Computed values

trigonal Ti2Si3C5 in P3m1
functional: PET-OMat-S (machine-learned potential)
volume: 12 Å³/atom

orthorhombic VTaSe4 in Cmmm, +0.75% axial strain in the [001] direction
functional: CHGNet 0.3.0 (machine-learned potential)
energy relative to the unstrained cell: 0.114 meV/atom
uniaxial stress, positive in tension: 0.152 GPa

rhombohedral Zn2TiGeO6 in R3
functional: PBEsol
remark: doubtful: it includes the strain energy of another functional's geometry
formation energy: -2.0 eV/atom

orthorhombic LaHf2Zr in Pmm2
functional: PBE
bulk modulus: 65 GPa

tetragonal RuO2 in I41/amd
functional: PBE
volume: 12 Å³/atom
expt.: RuO2 (P42/mnm): volume 10.45 Å³/atom (diffraction)

hexagonal Mg14AgSb in P-6m2, +1% axial strain in the [0001] direction
functional: PBEsol
calculated band gap: 0.0 eV

monoclinic InI3 in P21/c, +1.5% equibiaxial strain in (001)
functional: r²SCAN+D3(BJ)
volume: 45 Å³/atom

tetragonal Ba2ZrTiO6 in P4/mmm, +1.2% axial strain in the [110] direction
functional: rigid-ion Morse (force field)
energy relative to the unstrained cell: 1.500 meV/atom
uniaxial stress, positive in tension: 2.880 GPa

tetragonal ordered Hf0.5Zr0.5O2 in P-4m2, shear strain of +2.25% between the [001] and [110] directions
functional: PBE0
calculated band gap: 6.7 eV

HfNbSe4, freestanding sheet, -0.5% in-plane uniaxial strain perpendicular to the shortest lattice vector
functional: PBEsol
lattice constant a: 3.551 Å
lattice constant b: 6.143 Å
mean distance to the nearest neighbour: 2.606 Å
height between the outermost atoms: 3.275 Å
shortest distance from Nb to its first shell of neighbours: 2.598 Å
longest distance from Nb to its first shell of neighbours: 2.604 Å

YAgTi2O6 in I-42m
functional: MACE-MPA-0+D3(BJ) (machine-learned potential)
formation energy: -2.9 eV/atom

MoO2, freestanding sheet, biaxially strained in plane by +1%
functional: PBE
energy relative to the unstrained cell: 4.563 meV/atom
mean in-plane stress, positive in tension: 3.079 N/m